DFT results

Crystal, Symmetry, Case, observed, Functional, Remark, Result
K2CN2, "C2/m, No. 12", -, -, r2SCAN meta-GGA, -, volume per atom 17.9 Å3/atom
Bi8CoSi7O28, P1, -, -, r2SCAN meta-GGA, -, shear modulus 32 GPa; E 82 GPa
MnFePd6(112) surface, "P4/mmm, No. 123", -, -, r2SCAN meta-GGA, "on (112), next to Pd", r2SCAN final-state (FS) energy of H2 split into neighbouring adsorbates -0.98 eV
β-FeMoO4, -, -, -, r2SCAN+U, -, free energy of adsorption ΔG_ads of OH 0.97 eV; reaction Gibbs energy ΔG of the OH-to-O step 2.27 eV
Ag2HgSnTe2S2(100) surface, "P1, No. 1", -, -, r2SCAN+rVV10, may be polar, surface energy per unit area 0.42 J/m2
ThRu2B2, Fddd, -, -, GGA-PBEsol, -, total magnetic moment per atom 0.00 μB/atom
Th3Pd4, "R-3, No. 148", -, -, r2SCAN+rVV10, -, ΔH_f -0.81 eV per atom
Gd3Ni7B2, "P6_3/mmc, No. 194", -, -, r2SCAN meta-GGA, -, shear modulus 70 GPa; E 180 GPa
Hf2ZrGeO8, I-42m, -, -, r2SCAN meta-GGA, -, total magnetic moment per atom 0.00 μB/atom
Zn2Ge2As3P, "C2, No. 5", -, -, r2SCAN meta-GGA, -, density 5.06 g/cm3; decomposition energy (negative if stable) 3 meV/atom; E_coh per atom 3.08 eV per atom
Ti4PdCu, "Cmmm, No. 65", -, -, r2SCAN meta-GGA, -, B_0 142 GPa
Ba2Rh12Sb7, "P-6, No. 174", -, -, r2SCAN meta-GGA, -, volume per atom 19.0 Å3/atom
PrIrAl6, "P4/mmm, No. 123", -, -, r2SCAN meta-GGA, -, ΔH_f -0.58 eV per atom
La2ScGaO6, "P2_1/c, No. 14", -, -, DD-RSH-CAM with spin-orbit coupling, -, computed energy gap 7.27 eV
MnP, Pnma, -, formation enthalpy = -96.3 kJ/mol (powder), r2SCAN meta-GGA, -, ΔH_f -0.55 eV per atom
Pd5InSe2, "I4/mmm, No. 139", -, -, r2SCAN meta-GGA, -, volume per atom 19.0 Å3/atom
CaCu3MnRu3O12(12-32) surface, "R-3, No. 148", -, -, r2SCAN meta-GGA, -, surface energy per unit area 1.50 J/m2
TiGeSi, Cmcm, (010) surface, -, the study of adsorption in HSE06+D4 (starting from r2SCAN's structures), -, adsorption energy ΔE_H calculated with HSE06+D4 0.05 eV
K6CdTe4(10-10) surface, "P6_3mc, No. 186", -, -, r2SCAN+rVV10, -, IP 3.26 eV
ScO(031) surface, "Pmmn, No. 59", -, -, GGA-PBEsol, -, work function Φ 3.31 eV
PbBi2Po2S2, R-3m, -, -, r2SCAN+rVV10, -, volume per atom 31.1 Å3/atom
Ag16Cd7MoSi8O32, "P1, No. 1", -, -, r2SCAN meta-GGA, -, B_0 86 GPa
Tl3VSe4, "I-43m, No. 217", -, -, r2SCAN meta-GGA, -, density 6.79 g/cm3; decomposition energy (negative if stable) -64 meV/atom; E_coh per atom 3.29 eV per atom
Sc3Ge4, "Cmcm, No. 63", -, -, r2SCAN+rVV10, -, B_0 93 GPa